- CsGaS2-mC16 (space group C2/c): LDA V/N 28.5 Å³ per atom [measured: volume = 30.83 Å³/atom (diffraction)]
- rhombohedral Sb2Se3 (space group R-3m), sheet, 2 layers: PBE+D3(BJ) mean nearest-neighbour distance 2.830 angstrom, separation of the outermost nuclei along the surface normal 16.28 angstrom, average spacing between adjacent layers 9.406 angstrom
- Na₃Sn (100) (space group I4/mmm, #139), 4.8 Å thick: GGA-PBEsol (remark: doubtful) electronic density of states near the Fermi level (within about 0.2 eV) 0.520 states/eV per atom
- HfNbS₄ (space group P3̄m1, #164), Ta on the Hf site (Ta(Hf)), 1/4 substitution: r2SCAN+rVV10 (remark: doubtful) electronic density of states near the Fermi level (within about 0.4 eV) 0.413 states/eV per atom
- Sr₂ZnTeO₆ (space group Fm3̄m, #225): GGA-PBEsol (remark: doubtful) static k value 26.7 [measured: Sr2ZnTeO6 (C2/m): static permittivity = 14.1 (powder)]
- Ta₂O₅ (tantalum pentoxide) (space group Cmmm, #65), (010) face, 6.6 Å thick: LAK calculated band-gap energy 2.56 eV [measured: bulk Ta2O5 (phase not stated): band gap = 4.0 eV (approximate)]
- GeSSe, I on the S site (I(S)) in a sheet, 1/12 substitution: GGA-PBE (remark: doubtful: it includes the strain energy of another functional's geometry) substitutional energy -0.60 eV
- rock-salt sodium iodide (110), 11.3 Å thick: GGA-PBEsol valence band maximum below the vacuum level 5.56 eV [measured: NaI (Fm-3m): ionisation energy = 7.3 eV (photoemission threshold)]
- Ba2MnO3 (space group C2/c), neutral O interstitial, 24-atom cell: PBEsol+U (remark: not the ground state) net magnetic moment of the simulation cell (spin only) 18 μ_B, max. atomic spin moment ms 4.532 μ_B
- YCl₃ (yttrium chloride) (space group C2/m, #12), ultrathin sheet, 2L: r2SCAN+D3(BJ) conduction band minimum below the vacuum level 3.27 eV
- HfTiSi2 (space group P21/m), (010) surface, 3.7 Å film: PET-OMAD-S (machine-learned potential) γ_surf 2.10 J m-2
- ZnSiSe₃ (112̄0) (space group R3c, #161), 9.7 Å thick: LDA (remark: doubtful: it includes the strain energy of another functional's geometry) γ_surf 0.21 J m-2